DFT results

Q: What does rVV10 give for Mg8Te3Se5 [Cm]?
A: The cell volume per atom is 29.5 Å3/atom.

Task: estimate the PET-OMAD-S (machine-learned potential) result for V5B6 [Cmmm] (+1.2% biaxial strain parallel to (001)).
Answer: strain energy E_s 4.656 meV atom⁻¹ and average in-plane stress (σ_xx + σ_yy)/2 (tensile > 0) 7.101 GPa

When NbCo2Al (Fm-3m) at ambient pressure is measured, the ordered moment is 0.67 μB (for Co).
Task: estimate the PBEsol result for Heusler NbCo2Al [Fm-3m] (at 4 gigapascals).
Answer: average DOS within approximately ±0.2 eV of the Fermi level 0.405 states/eV per atom, average Fermi velocity 2.897 10⁵ m/s and largest local magnetic moment (spin contribution) 0.981 μB

Q: What does PET-OMat-S (machine-learned potential) give for Mn6CoPtNi4 [Amm2]?
A: The cell volume per atom is 12.8 Å3/atom.

Q: What does PBEsol give for Ni3Pt4Cu [P4/mmm] (under uniaxial strain of +1% in the [001] direction)?
A: The cell volume per atom is 13.0 Å3/atom.

Task: estimate the r²SCAN result for Be2Zn3S5 [R3m] (at 5 gigapascals).
Answer: volume strain ε_V -5.140 %

Task: estimate the PET-OMat-S (machine-learned potential) result for HfZr2VN4 [Cm] (-0.75% uniaxial strain along [100]).
Answer: strain energy E_s 0.588 meV atom⁻¹ and uniaxial stress (+ tensile, − compressive) -2.248 GPa

In the lab, BaS (Fm-3m) at ambient pressure shows a volume of 32.58 Å³/atom (diffraction).
Task: estimate the PBEsol result for BaS [Pm-3m] (at 6 gigapascals).
Answer: cell volume per atom 24.6 Å3/atom